When ferroelectric orthorhombic HfO2 (+2.4% uniaxial deformation along [100]) is calculated with HSE06@PBE, the calculated direct gap Eg,dir is 6.472 eV. In experiments on unstrained HfO2 (monoclinic, P21/c), the smallest direct gap is 5.61 eV (powder, 300 K, diffuse reflectance).
We ran GGA-PBE on Ga5P3As2 [R3m] and found that its reciprocal of the direction-averaged inverse hole effective mass is 0.168 m₀.
We ran r²SCAN on ordered Ta0.5Nb0.5N [Pmm2] and found that its enthalpy of formation is -1.37 eV/atom.
We ran GGA-PBE on a 2D slab of GeSb2Te4 (biaxial in-plane strain ε = -0.75%) (remark: doubtful) and found that its conduction band minimum below the vacuum level is 4.12 eV.